Simulation summary

formula & symmetry & case & theory & remark & result & measured \\
\hline
calcite-type AlBO3 & R-3c & - & r2SCAN meta-GGA & - & volumetric mass density 3.60 g cm⁻³; signed distance to the hull of all other phases (positive above) 2 meV/atom; cohesive energy Ec 6.62 eV per atom & - \\
Ba2SrY2Cu2PtO10 & C2/m & - & r²SCAN+U & - & average volume per atom 14.0 Å³/atom & - \\
orthorhombic Mn5Co6Al & Cmmm & (132) surface & r2SCAN meta-GGA & - & γ_surf 2.42 J m⁻² & - \\
monoclinic Ca2MnTaO6 & P2_1/m & - & r²SCAN+U & - & volumetric mass density 5.80 g cm⁻³; signed distance to the hull of all other phases (positive above) 13 meV/atom & CaMn0.5Ta0.5O3 (alloy, orthorhombic perovskite, Pnma): density 5.811 g/cm³ (X-ray density) \\
triclinic TaNbTe4 & P1 & - & r²SCAN+rVV10 & - & average volume per atom 26.6 Å³/atom & - \\
monoclinic Pb2WO5 & C2/m & - & r²SCAN+U & - & calculated electronic band gap 3.36 eV & optical gap 3.9 eV (at an unstated temperature, by ultraviolet and visible reflectance, on a powder) \\
rhombohedral Ho2CTe & R-3m & - & r²SCAN+rVV10 & 4f levels left out & calculated electronic band gap 0.00 eV & - \\
orthorhombic Hg2Cd3SeS4 & Imm2 & - & r2SCAN meta-GGA & - & E_form -0.56 eV per atom & - \\